Calculated properties

| Formula | Symmetry | System | Method | Atomic volume [Å3/atom] | experiment |
|---|---|---|---|---|---|
| SrRuP | P4/nmm | - | PBEsol | 23.4 | - |
| beta-BiNbO4 | - | - | SevenNet-l3i5+D3(BJ) (machine-learned potential) | 13.8 | volume 13.55 Å³/atom (diffraction) |
| Ga2SiSe | I-42d | - | HSE06 | 23.4 | - |
| ordered Si0.5Ge0.5 | P63mc | under biaxial strain of +0.5% in the (10-10) plane | PBEsol | 21.4 | - |
| ZrNb4 | C2/m | - | r2SCAN+SOC | 18.9 | - |
| CaMg5Se6 | C2/m | - | r²SCAN | 21.4 | - |
| HfTiTaSn | P4mm | - | r²SCAN | 19.4 | - |
| wurtzite ZnTe | - | uniaxially strained by +1.5% along [0001] | PBEsol | 28.2 | unstrained ZnTe (P63mc): volume 27.59 Å³/atom (diffraction) |
| ordered Hf0.5Ti0.5Ta3Si2 | Amm2 | - | mBEEF | 15.8 | - |
| sphalerite (ZnS) | - | - | r²SCAN | 19.5 | volume 19.84 Å³/atom (diffraction) |
| Rb2NaInI3Cl | Pm | - | PBEsol | 39.6 | - |
| BePb2SSe2 | P-3m1 | - | PBEsol | 22.4 | - |